{"formula": "tetragonal La2ZnSb4 (lanthanum zinc antimonide)", "sg": "P-4m2, no. 115", "case": "(112) facet", "xc": "r2SCAN+rVV10", "electron work function [eV]": 4.14}
{"formula": "ZrMoO4", "sg": "I41/amd", "xc": "r2SCAN+U", "net spin moment [μB/atom]": 0.33}
{"formula": "(100) tetragonal Ca1 Li2 Se4 Si1 surface", "sg": "I-42m, no. 121", "xc": "r2SCAN", "E_surf [J m-2]": 0.32}
{"formula": "monoclinic Co-Al compound Co2Al9", "sg": "P21/c, no. 14", "xc": "r2SCAN+DMFT at 600 K with a fixed double counting", "share of the density of states projected onto magnetic ions at the poorer gap edge in dynamical mean-field theory (0 if there is no gap or a wide band sets it) [%]": 0.00}
{"formula": "tetragonal Mn-Al compound MnAl4", "sg": "I4/m, no. 87", "xc": "PBEsol+DMFT at 600 K with a fixed double counting, paramagnetic", "paramagnetic DMFT band gap [eV]": 0.0, "instantaneous local moment (DFT+DMFT) [μ_B]": 2.557, "long-time μ_loc (DMFT) [μ_B]": 1.88}
{"formula": "RbCuO2", "sg": "Cmcm", "xc": "HSE06", "calculated direct gap E_g^dir [eV]": 3.42}
{"formula": "vaterite-type gadolinium orthoborate", "sg": "C2/c, no. 15", "xc": "r2SCAN", "remark": "the magnetic order is undecided", "maximum local moment m_max [μ_B]": 6.87, "spontaneous magnetization [T]": 0.00, "ferromagnetic stabilization energy relative to the lowest competing magnetic order [meV per magnetic atom]": -2, "experiment": "saturation moment per atom = 1.32 μB (powder, 2 K, magnetisation saturated in 9 T)"}
{"formula": "rhombohedral RbCrF6 (rubidium chromium fluoride)", "sg": "R-3, no. 148", "xc": "r2SCAN+U", "mass density [g/cc]": 3.49, "energy relative to competing phases [meV atom⁻¹]": -53}
{"formula": "(001) perovskite CaTcO3 surface", "xc": "r2SCAN", "E_surf [J m-2]": 1.61}
{"formula": "ZrTi2O6", "sg": "P1", "xc": "r2SCAN+U", "shear elastic modulus [GPa]": 71, "Young's modulus (Y) [GPa]": 188}
{"formula": "Ca4Al2Si2O11", "sg": "C2", "xc": "r2SCAN", "bulk modulus B_0 [GPa]": 153}
{"formula": "monoclinic Ba3 I2 S4", "sg": "C2/c, no. 15", "xc": "HSE06", "calculated E_g [eV]": 3.25}